First-principles data

* 3R-MoSe2, +1% [1-100] uniaxial strain: GFN1-xTB (tight binding) (remark: without LO-TO splitting) ω_max(Γ) 289 cm-1 [experiment: MoSe2 (bilayer, P63/mmc): highest zone-centre phonon 354 cm⁻¹ (few layers, 2 layers, 4 K, near-resonant Raman)]
* rubidium cadmium thallium chloride (RbCdTlCl6) (P312, trigonal), at the lattice parameters of CsCdTlCl6: DFT-LDA (remark: without LO-TO splitting) ω_max(Γ) 242 cm-1
* Ir-Pt-Al compound IrPtAl2 (Pmmm, orthorhombic): MACE-MPA-0 (machine-learned potential) (remark: without LO-TO splitting) ω_max(Γ) 363 cm-1
* vacancy-ordered double perovskite Cs2HfBr6: r2SCAN meta-GGA (remark: without LO-TO splitting) ω_max(Γ) 200 cm-1